Calculated properties

Compound  Symmetry  System  Method  Remark  Result  measured
In3GaSe3S  P3m1  -4.5% biaxial strain in the (0001) plane  PET-OMat-S+D3(BJ) (machine-learned potential)  -  total energy per atom referenced to zero strain 33.07 meV per atom; direction-averaged in-plane stress σip (positive for tension) -4.636 GPa  -
Sc2Pt3Si2  Pbam  +0.75% biaxial strain in the (010) plane  PW91  -  near-Fermi-level density of states (DOS, window half-width ≈ 0.4 eV) 0.251 states/eV per atom  -
Sr2TiSnO6  P4/mmm, tetragonal  pressurized to 9 GPa  PET-OMAD-S (machine-learned potential)  -  average volume per atom 12.0 Å3/atom  -
w-BN  P63mc  at 2 GPa  GFN1-xTB (tight binding)  -  calculated minimum direct energy gap 9.699 eV  BN (hexagonal (h-BN), P63/mmc): smallest direct gap 6.45 eV (film, doped, 300 K, photocurrent excitation spectroscopy)
TaMo2N3  P-3m1, trigonal  -  DFT (PBE)  -  near-Fermi-level density of states (DOS, window half-width ≈ 0.2 eV) 0.561 states/eV per atom  -
RhNi2Fe3  P3m1  -  PET-OMat-S (machine-learned potential)  without LO-TO splitting  ω_max(Γ) 266 cm-1  -
rock-salt SnTe  -  (001) in-plane biaxial strain of +2%  DFT (PBEsol)  -  lowest q = 0 optical phonon frequency ν_opt (minus sign if imaginary) -31.74 cm-1  -
CsNa3Se6  Cm, monoclinic  -  DFT (PBEsol)  doubtful  conduction-band effective mass 0.49 m_0  -
Al  Fm-3m  at 4 GPa  DFT (PBEsol)  -  average volume per atom 15.5 Å3/atom  Al (Fm-3m) at ambient pressure: volume 16.60 Å³/atom (diffraction)
Fe3Co4Ni  Amm2, orthorhombic  -  DFT-LDA  -  calculated bandgap 0.00 eV  -
Fe2PtNi  C2/m, monoclinic  -  MACE-MPA-0 (machine-learned potential)  -  average volume per atom 12.9 Å3/atom  -
SiGe  Pmma, orthorhombic  -  DFT (PBE)  -  unit cell dimension a 3.956 Å; cell length b 3.962 Å; c lattice constant 5.597 Å; density 3.812 g/cm3; average nearest-neighbor distance 2.405 Å; min. Ge–1NN distance 2.424 Å  -